With r2SCAN+rVV10, we obtain for Sr4Rh (space group Cmce) a calculated energy gap of 0.00 eV.
Measurements on Au2PrSi2 (I4/mmm) find a band gap of 0 eV (metallic, no gap). Calculations on tetragonal Au2PrSi2 (space group I4/mmm) with r2SCAN meta-GGA (remark: 4f levels left out) yield a calculated energy gap of 0.00 eV.
With HSE06 hybrid DFT, we obtain for monoclinic CrMoAs3 (space group C2/m) a calculated energy gap of 0.00 eV.
Calculations on cubic V2NiS4 (space group Fd-3m) with HSE06 hybrid DFT yield a calculated energy gap of 0.72 eV.
With HSE06 hybrid DFT, we obtain for monoclinic SnZnO2 (space group C2/m) a calculated energy gap of 2.40 eV.
Calculations on hexagonal SnInAg6 (space group P-6m2) with r2SCAN meta-GGA yield a calculated energy gap of 0.00 eV.
With GW (G₀W₀@r2SCAN), we obtain for monoclinic VO5As (space group P2_1/c) a calculated energy gap of 4.39 eV.
Calculations on B4P2Br4 (space group P21/c) with r2SCAN+rVV10 yield a calculated energy gap of 3.57 eV.
Calculations on monoclinic In3Rh2Ba2 (space group C2/m) with r2SCAN meta-GGA yield a calculated energy gap of 0.00 eV.
With HSE06 hybrid DFT, we obtain for triclinic MgCu7Y8O20 (space group P1) a calculated energy gap of 3.16 eV.
Calculations on monoclinic FePrGe2O7 (space group P2_1/c) with HSE06 hybrid DFT (remark: 4f levels left out) yield a calculated energy gap of 4.05 eV.
With HSE06 hybrid DFT, we obtain for Ba3PaZr2O9 (space group P-3m1) a calculated energy gap of 1.02 eV.